Computed values

r2SCAN meta-GGA run on thortveitite-type Ca2As2O7 in C2/m, (110) surface, 5.5 Å film (remark: doubtful: the cells may differ in a second way, such as a distortion that only some of them made, so their differences needn't come from the stated change) finished: electron affinity = 2.65 eV
DFT (PBEsol) run on BaPZn, (010) film, thickness: approx. 12 Å, indexing: ordered cell, substitution: Cd for outermost Zn finished: electron affinity = 2.88 eV
DFT-LDA run on Br₃CsIn in P1̄, (010) surface plane, 22.5 Å thick film finished: electron affinity = 3.46 eV
HISS run on SeTe₃Zr₂ in P3̄m1, sheet, thickness 1 layer (remark: doubtful) finished: electron affinity = 4.97 eV
r2SCAN meta-GGA run on Br₂Fr₅I₃ in C2/m, (110) surface plane, 20.3 Å thick film finished: electron affinity = 1.49 eV
GAM run on I₅K₃Na₂ in Immm, (010) surface plane, 10.3 Å thick film finished: electron affinity = 1.95 eV
r2SCAN+rVV10 run on AlGa₂InO₆ in C2/c, (001) surface plane, 10.4 Å thick film finished: electron affinity = 4.80 eV
EV93 run on YInSe2 in R3m, (11-20) surface, 8.1 Å film finished: electron affinity = 2.48 eV
optB88-vdW run on PtSe₆Sn₂ in P3̄1m, sheet, 2-layer slab finished: electron affinity = 4.84 eV
HSE06 hybrid DFT run on F₄In₂Pb in I4/mmm, sheet, 3-layer slab finished: electron affinity = 3.33 eV
r2SCAN meta-GGA run on LuTeH in P-6m2, (11-20) surface, 7.7 Å film finished: electron affinity = 3.38 eV
HSE03 run on Mn2CoO6 in P-31m, sheet, 2 layers (remark: doubtful) finished: electron affinity = 6.90 eV
HSE06 hybrid DFT run on AsCaMg₂Sb in P3m1, (112̄0) surface plane, 6.7 Å thick film finished: electron affinity = 3.35 eV
r2SCAN+D4 run on Br₂K₄O in I4/mmm, (100) surface plane, 12.8 Å thick film finished: electron affinity = 1.23 eV
r2SCAN+SOC run on N₃Sr₂Ta in C2/c, (001) surface plane, 18.7 Å thick film finished: electron affinity = 1.85 eV
r2SCAN meta-GGA run on AgScTe₂ in P4̄2₁m, (001) surface plane, 13.7 Å thick film finished: electron affinity = 4.19 eV
HISS run on MnSe₄SiTl₂ in I4̄2m, (100) surface plane, 4.0 Å thick film (remark: not the ground state) finished: electron affinity = 4.81 eV
PBEsol+D3 run on Cs₂PbSn₂Te₄ in C2/m, (010) surface plane, 8.8 Å thick film finished: electron affinity = 3.46 eV
HSE06 hybrid DFT run on Sc₂Te₃ in Fddd, (100) surface plane, 4.1 Å thick film finished: electron affinity = 3.94 eV
DFT (PBEsol) run on SrTe in P6₃/mmc, (101̄0) surface plane, 8.0 Å thick film finished: electron affinity = 3.21 eV [measured: SrTe (Fm-3m): electron affinity = 2.4 eV (temperature dependence of conductivity and thermionic emission)]
HSE06 hybrid DFT run on BeCl₃Tl in C2/m, (001) surface plane, 10.5 Å thick film finished: electron affinity = 2.39 eV
sX-LDA run on SnS2 in I-42d, (110) surface, 6.1 Å film finished: electron affinity = 5.39 eV [measured: SnS2 (P-3m1): electron affinity = 4.16 eV (single crystal, 300 K, slight surface contamination, possible band bending, XPS and IPES)]
r2SCAN meta-GGA run on NaReO4 in I41/a, (001) surface, 8.7 Å film finished: electron affinity = 4.58 eV
MGGAC run on GaInTe₂ in I4/mcm, (101) surface plane, 10.4 Å thick film finished: electron affinity = 4.29 eV
r2SCAN meta-GGA run on Li6UO6 in R-3m, (10-11) surface, 5.2 Å film finished: electron affinity = 2.52 eV
DFT-LDA run on BaNbO₆Rh in P312, (112̄0) surface plane, 7.9 Å thick film finished: electron affinity = 5.69 eV
PBEsol+D3 run on CsAuF6 in R-3m, (11-20) surface, 4.0 Å film finished: electron affinity = 6.65 eV
HISS run on Ba2Se3 in P-1, (010) surface, 4.9 Å film finished: electron affinity = 1.81 eV
r2SCAN meta-GGA run on CdSnBi2 in I-42d, (110) surface, 4.7 Å film finished: electron affinity = 4.09 eV
HSE06 hybrid DFT run on CsRbTlSb in Imm2, (010) surface, 9.3 Å film finished: electron affinity = 1.90 eV
r2SCAN meta-GGA run on Br₅ClCs₂Ti in I4mm, (100) surface plane, 7.5 Å thick film finished: electron affinity = 4.65 eV
DFT (PBEsol) run on F₆NiSn₂ in P3̄, (101̄0) surface plane, 5.1 Å thick film finished: electron affinity = 5.09 eV